DFT results

elpasolite Cs2KScCl6 in Fm-3m was studied in DFT (PBEsol), where its calculated direct band gap equals 4.096 eV.
In the lab, LaWN3 (R3c) shows a smallest direct gap of 2.2 eV (powder). Within r2SCAN meta-GGA, monoclinic LaWN3 in P21/m is found to have a calculated direct band gap of 2.114 eV.
Within r2SCANh, orthorhombic BeCd2Zn2Se5 in Imm2 is found to have a calculated direct band gap of 2.195 eV.
Within HSE06 hybrid DFT, rhombohedral Cd3HgS2Se2 in R3m is found to have a calculated direct band gap of 1.115 eV.